Calculated properties

With HSEsol, we obtain for Pt_Sn in ilmenite-type CaSnO3 (1-in-8 replacement) a calculated largest gap near E_F of 4.160 eV and a calculated highest occupied to lowest unoccupied eigenvalue gap of 4.160 eV. In the lab, undoped CaSnO3 (R-3) shows a band gap of 4.4 eV (powder, optical absorption).
Calculations on Ta3GaN [Cmcm] with r²SCAN+SOC (remark: doubtful: it includes the strain energy of another functional's geometry) yield a formation energy of -0.72 eV atom⁻¹.